Simulation summary

crystal; space group; system; method; volume per atom [A^3/atom]; observed
Li2In2GeSe6; Cc; -; r2SCAN+rVV10; 25.8; volume 25.68 Å³/atom (296 K, diffraction)
Li7Nb9O18; Cm; no spin; DFT (r2SCAN); 10.3; -
hexagonal Co2Sc; P63/mmc; NSP calculation; DFT (r2SCAN); 13.0; Co2Sc (Fd-3m): volume 13.63 Å³/atom (diffraction)
orthorhombic NiFeAs2; Pmc21; NSP calculation; DFT (r2SCAN); 13.4; -
Y8Al16PN23; Pm; -; r2SCANh; 12.7; -
monoclinic Bi17GdSb6Se36; Pm; -; r2SCAN+rVV10; 29.2; -
orthorhombic VAgCs2S4; Fddd; -; r2SCAN+rVV10; 29.8; volume 30.87 Å³/atom (diffraction)
tetragonal Sc2BiO2; I4/mmm; -; DFT (r2SCAN); 17.1; -
orthorhombic Sn2PdCdO6; Cmmm; -; r2SCAN+rVV10; 12.4; -
Ga16Al15Si2As31; Cm; -; r2SCANh; 22.6; -
tetragonal Be2Si4C5; P42/nmc; -; DFT (r2SCAN); 9.4; -
Bi2TiTeO8; P-1; -; DFT (r2SCAN); 12.8; -